LiCdSeCl in R3m (on the lattice of LiMgSeCl) was studied in DD-PBE0, where its calculated energy gap equals 3.05 eV. Within PBEsol, Ga4AlP4As in I-4m2 is found to have a conduction-band effective mass of 0.37 m₀. Within OFR2, trigonal CuPt2LaSi2 in P-3m1 is found to have an electronic density of states near the Fermi level (within about 0.2 eV) of 0.517 states/eV per atom. tetragonal GaAs in I4mm was studied in PET-OMat-S (machine-learned potential) (remark: without LO-TO splitting), where its highest-frequency Γ mode without LO–TO splitting equals 225 1/cm. In the lab, GaAs (F-43m) shows a highest zone-centre phonon of 267.5 cm⁻¹ (zone-centre TO phonon). orthorhombic In4GaP4Bi in Imm2 was studied in HSE06, where its electronic density of states near the Fermi level (within about 0.2 eV) equals 0.042 states/eV per atom. Within HSE06, ilmenite-type NbLiO3 is found to have a calculated direct gap Eg,dir of 5.618 eV and an energy relative to the P4mm phase of -36.39 meV atom⁻¹. When NbLiO3 (R3c) is measured, the smallest direct gap is 4.12 eV (optical absorption). trigonal B3GaAs4 in P3m1 (in the unit cell of B3GaP4) was studied in MGGAC, where its electronic density of states near the Fermi level (within about 0.2 eV) equals 0.079 states/eV per atom. triclinic ScRbC2S5O in P1 was studied in r2SCAN, where its average high-frequency dielectric constant equals 4.688 and its directionally averaged long-wavelength refractive index equals 2.165.